Formula & Symmetry & Theory & Bulk modulus [GPa] & experimental value \\
\hline
CsCl-type YZn & - & WC & 68 & bulk modulus = 64.2 GPa (single crystal, from single-crystal elastic constants) \\
FePI & Pmn2_1 & revPBE & 86 & - \\